Computed values

| formula | symmetry | system | theory | remark | result | lab value |
|---|---|---|---|---|---|---|
| Cr3GeN | No. 113 | - | DFT (r2SCAN) | - | ΔE_f -0.3 eV per atom | - |
| MnSiF6 | R-3 | - | DFT (r2SCAN) | - | mass density 3.43 g/cm3; energy above the convex hull of competing phases -51 meV atom⁻¹; cohesive energy 4.89 eV per atom | - |
| ScMgIn | No. 156 | (0001)-oriented surface, another cut | DFT (r2SCAN) | - | surface energy per unit area 1.0 J m⁻² | - |
| KAgCrO4 | No. 1 | no spin | r²SCAN+U | - | average volume per atom 16 A^3/atom | - |
| Sm2O3 | C2/m | - | hybrid DFT (HSE06) | 4f levels left out | calculated smallest direct gap 5.41 eV | Sm2O3 (B-form, C2/m): optical gap 5.04 eV (film, 298 K, UV absorption edge) |
| Li2Mg4NiMnO8 | C2/m | - | r²SCAN+rVV10 | - | maximum on-site magnetic moment 2.68 μB; magnetization 0.42 T; FM stabilisation energy against the most favourable competing order 38 meV per magnetic atom | - |
| Ag2PbWO6 | No. 146 | - | hybrid DFT (HSE06) | - | calculated smallest direct gap 1.37 eV | - |
| CuPdF4 | P21 | - | r²SCANh | - | net magnetic moment μ 0.0 μ_B/atom | - |
| Rb2Ge2O3 | I213 | - | r²SCAN+rVV10 | - | average volume per atom 20 A^3/atom | - |
| VAs | No. 194 | - | DFT (PBEsol) | - | average volume per atom 15 A^3/atom | - |
| BaCrTeSe | No. 11 | - | DFT (PBE) | - | ΔE_f -1.0 eV per atom | - |
| BaAg2As2 | No. 139 | - | DFT (r2SCAN) | - | calculated bandgap 0.0 eV | - |
| Ba4Lu2Hf4O15 | P21 | - | hybrid DFT (HSE06) | - | average volume per atom 14 A^3/atom | - |
| Ni2ZnGa2Bi | No. 164 | - | DFT (PBE) | - | mass density 8.20 g/cm3; energy above the convex hull of competing phases 42 meV atom⁻¹; cohesive energy 3.32 eV per atom; DOS at E_F 0.37 per eV per atom | - |
| wolframite InTaO4 | - | - | hybrid DFT (HSE06) | - | calculated bandgap 5.3 eV | - |
| Li5Hg2As3Se12 | No. 7 | - | DFT (r2SCAN) | - | mass density 4.78 g/cm3; energy above the convex hull of competing phases 41 meV atom⁻¹; cohesive energy 2.72 eV per atom | - |
| RhPdCd2H | No. 123 | - | DFT (r2SCAN) | - | mass density 10.28 g/cm3; cohesive energy 3.02 eV per atom; DOS at E_F 0.26 per eV per atom | - |
| Sb2O3 | P21/m | - | r²SCAN+rVV10 | - | K_0 24 GPa | Sb2O3 (orthorhombic beta (valentinite), Pccn): bulk modulus 40 GPa (powder, 300 K, synchrotron XRD in diamond anvil cell) |
| Zr2Co17 | No. 166 | - | DFT (PBE) | - | mass density 8.53 g/cm3; energy above the convex hull of competing phases 21 meV atom⁻¹; cohesive energy 5.24 eV per atom; DOS at E_F 1.08 per eV per atom | - |
| CrHF2 | No. 15 | - | r²SCAN+U | - | ΔE_f -1.9 eV per atom | - |
| Ca10O(PO4)6 | No. 174 | - | DD-r²SCANH | - | smallest vertical gap relative to the band gap E_g, both from DD-r2SCANH 0.00 eV | - |
| LiNdS2 | No. 166 | - | DFT (r2SCAN) | - | mass density 4.03 g/cm3; energy above the convex hull of competing phases 19 meV atom⁻¹ | - |
| HgPdS2 | No. 12 | - | r²SCAN+rVV10 | - | ΔE_f -0.3 eV per atom | - |
| YCuOSe | No. 129 | - | DFT (PBE) | - | calculated bandgap 1.2 eV | optical gap 2.58 eV (polycrystal, bulk) |
| cubic SrTiO3 | Pm-3m | - | DFT (r2SCAN) | - | optical dielectric constant calculated with r2SCAN 5.64 | electronic permittivity 6.1 (from refractive index squared) |
| Na2MgTe2 | No. 164 | - | HSE06, on r²SCAN+rVV10's cells | - | HSE06 E_g(ε_∥ = +1%) − E_g(ε_∥ = 0) -110 meV | - |
| Ta3ReRu2 | No. 164 | - | DFT (PBE) | - | average volume per atom 16 A^3/atom | - |
| NiOsAl2 | No. 225 | - | DFT (r2SCAN) | - | mass density 9.91 g/cm3; cohesive energy 5.56 eV per atom; DOS at E_F 0.46 per eV per atom | - |
| BaSi3P4Se | I212121 | - | hybrid DFT (HSE06) | - | calculated smallest direct gap 1.15 eV | - |
| LiBeH3 | P-1 | - | DFT (r2SCAN) | - | average volume per atom 10 A^3/atom | LiBeH3 (Pnma): volume 6.30 Å³/atom (diffraction) |
| TlCdF3 fluoroperovskite | No. 221 | - | HSEsol | - | calculated bandgap 5.3 eV | - |
| Li3AlN2 | No. 122 | - | hybrid DFT (HSE06) | - | calculated smallest direct gap 4.00 eV | Li3AlN2 (cubic, Ia-3): band gap 4.4 eV |